Within SevenNet-l3i5 (machine-learned potential), Mo₂Mn₃Si (#166) (remark: without LO-TO splitting) is found to have a highest phonon wavenumber at q = 0 (without LO–TO splitting) of 447 cm-1.
NaKSeS (P3m1) was studied in PET-MAD-S 1.6 (machine-learned potential) (remark: without LO-TO splitting), where its highest phonon wavenumber at q = 0 (without LO–TO splitting) equals 333 cm-1.
Sc₂AgSn (#225) was studied in LDA (remark: without LO-TO splitting), where its highest phonon wavenumber at q = 0 (without LO–TO splitting) equals 220 cm-1.
Within GGA-PBEsol, B2 MnPd (#221) (remark: not the ground state; without LO-TO splitting) is found to have a highest phonon wavenumber at q = 0 (without LO–TO splitting) of 210 cm-1.
Hf2ZrTiSe8 (C2/m) was studied in r2SCAN+rVV10 (remark: without LO-TO splitting), where its highest phonon wavenumber at q = 0 (without LO–TO splitting) equals 258 cm-1.
TaV2N (C2/m) was studied in MACE-MPA-0 (machine-learned potential) (remark: without LO-TO splitting), where its highest phonon wavenumber at q = 0 (without LO–TO splitting) equals 483 cm-1.
6H-SiC (P63mc) (+0.8% biaxial strain in the (0001) plane) was studied in r²SCAN (remark: without LO-TO splitting), where its highest phonon wavenumber at q = 0 (without LO–TO splitting) equals 946 cm-1. Experiment gives unstrained SiC (3-layer polytype, F-43m) a highest zone-centre phonon of 795 cm⁻¹ (Raman).
Within r2SCAN+D3(BJ), Sb₂Se₂Te (#160) (ε_[11̄00] = -1.2%, uniaxial) (remark: without LO-TO splitting) is found to have a highest phonon wavenumber at q = 0 (without LO–TO splitting) of 197 cm-1.
LaAuSe2 (C2/m) (-2% biaxial strain in the (001) plane) was studied in r²SCAN (remark: without LO-TO splitting), where its highest phonon wavenumber at q = 0 (without LO–TO splitting) equals 233 cm-1.
La2ScZrP4 (P2/m) was studied in GGA-PBEsol (remark: without LO-TO splitting), where its highest phonon wavenumber at q = 0 (without LO–TO splitting) equals 324 cm-1.
Within rVV10, Ca2In2S5 (P-3m1) (-0.8% biaxial strain in the (0001) plane) (remark: without LO-TO splitting) is found to have a highest phonon wavenumber at q = 0 (without LO–TO splitting) of 395 cm-1.
In₂Al₃GaAs₄P₂ (#8) (at a pressure of 1 GPa) was studied in PET-OMat-S+D3(BJ) (machine-learned potential) (remark: without LO-TO splitting), where its highest phonon wavenumber at q = 0 (without LO–TO splitting) equals 395 cm-1.
Within GGA-PBEsol, K₂HfWO₆ (#225) (remark: without LO-TO splitting) is found to have a highest phonon wavenumber at q = 0 (without LO–TO splitting) of 907 cm-1.
Ba2ZnH6 (P-3m1) (-1.2% biaxial strain in the (0001) plane) was studied in r2SCAN+D4 (remark: without LO-TO splitting), where its highest phonon wavenumber at q = 0 (without LO–TO splitting) equals 1261 cm-1.
fluorite-type strontium dichloride (#225) was studied in r²SCAN (remark: without LO-TO splitting), where its highest phonon wavenumber at q = 0 (without LO–TO splitting) equals 185 cm-1.
Within BEEF-vdW, Al₄NP₂Bi (#115) (remark: without LO-TO splitting) is found to have a highest phonon wavenumber at q = 0 (without LO–TO splitting) of 475 cm-1.